First-principles data

- Cs₂TiTeO₆ in Fm-3m: DD-r²SCANH calculated energy band gap 2.1 eV
- orthorhombic lanthanum gallate in Pnma: DFT-r2SCAN calculated energy band gap 4.4 eV; vs experimental value: band gap = 4.4 eV (orthorhombic perovskite)
- ordered Mg₀.₇₅Zn₀.₂₅O in P4/nmm, -1.5% biaxial strain parallel to (001): DFT-HSE06 calculated energy band gap 4.5 eV
- ordered In₀.₂₅Al₀.₇₅P₀.₅As₀.₅ in R3m: DFT-HSE06 calculated energy band gap 2.0 eV
- BaPdZnSi in R3m: optPBE-vdW calculated energy band gap 0.0 eV
- PdCuBiO in P4/nmm: PBEsol+DMFT calculated energy band gap 0.0 eV
- ordered Ta₀.₅Nb₀.₅CoSi in P-4m2: DFT-HSE06 calculated energy band gap 1.7 eV
- Ba₃SiSe₅ in I4/mcm: M06-2X calculated energy band gap 4.6 eV; vs experimental value: Ba3SiSe5 (orthorhombic, Pnma): band gap = 2.58 eV
- Li₃Zn in P4/mmm: DFT (LDA) calculated energy band gap 0.0 eV
- La₃Se₂SF₃ in R32: r²SCAN+SOC calculated energy band gap 1.7 eV
- tungsten diarsenide (WAs₂) in C2/m, +0.5% biaxial strain parallel to (001): DFT-HSE06 calculated energy band gap 0.0 eV
- RbFeSe₂ in C2/c: HSE12s calculated energy band gap 2.4 eV
- tantalum pentoxide (Ta₂O₅) in Pmmn, +4.5% biaxial strain parallel to (001): DFT-HSE06 calculated energy band gap 3.5 eV; vs experimental value: unstrained Ta2O5 (phase not stated): band gap = 4.0 eV
- ordered In₀.₂Al₀.₈Sb₀.₆As₀.₄ in I-4m2: DD-RSH-CAM calculated energy band gap 1.6 eV
- ordered Ga₀.₇₅Al₀.₂₅P in P3m1: DFT-HSE06 calculated energy band gap 2.2 eV
- BSiSbN₄ in R3, at the lattice parameters of BSiPN₄: DD-RSH-CAM calculated energy band gap 6.3 eV
- Zr₃CoZn₂ in P4/mmm: DFT-HSE06 (remark: not the ground state; doubtful) calculated energy band gap 0.0 eV
- KBiSSe in R3m: WC calculated energy band gap 1.2 eV
- manganese telluride (MnTe) in Cmc2₁, -2.4% biaxial strain parallel to (100): DD-RSH-CAM calculated energy band gap 3.1 eV; vs experimental value: unstrained MnTe (P63/mmc): band gap = 1.27 eV
- ordered Zn₀.₅Cd₀.₅S₀.₅Se₀.₅ in Cm, +1% biaxial strain parallel to (001): HISS calculated energy band gap 2.6 eV; vs experimental value: Zn0.5Cd0.5S0.5Se0.5 (wurtzite, P63mc): band gap = 2.45 eV (film, 300 K, optical transmission)
- ordered Mg₀.₂₅Cd₀.₂₅Zn₀.₅Te in P-42m: evGW0@r²SCAN calculated energy band gap 2.5 eV
- ordered SrZn₂Al₀.₅In₀.₅Si in C2: DFT-HSE06 calculated energy band gap 0.0 eV
- ZrTaMo₂ in Fm-3m: M06-SX calculated energy band gap 0.0 eV
- Ag₂HgGeS₃Te in Cm: r²SCAN+D3(BJ) calculated energy band gap 0.3 eV
- ordered PbGe₀.₅Si₀.₅ in I2₁2₁2₁: HISS calculated energy band gap 0.0 eV
- BaPt₂ in Fd-3m: DFT-HSE06 calculated energy band gap 0.0 eV
- BaAuIn3 in I4mm, -2% biaxial strain in the (110) plane: DFT-HSE06 calculated energy band gap 0.0 eV
- Ti₂HfNi in P4/mmm: DFT-HSE06 calculated energy band gap 0.0 eV
- Ge₃Si₆C in Cm, -1.5% uniaxial deformation along [001]: HISS calculated energy band gap 0.9 eV
- ordered Sr₀.₅Ca₀.₅PbTe₀.₅S₁.₅ in Pm, at the lattice parameters of SrCaSn₂TeS₃: r²SCAN+rVV10 calculated energy band gap 1.9 eV
- germanium disulfide (GeS₂) in I-42d, +2.4% biaxial strain parallel to (110): mBJ calculated energy band gap 3.6 eV; vs experimental value: unstrained GeS2 (amorphous): optical gap = 3.2 eV (298 K, approximate)
- ordered Ga₀.₅Al₀.₅N in R3m, +1.2% biaxial strain parallel to (0001): DD-r²SCANH calculated energy band gap 4.4 eV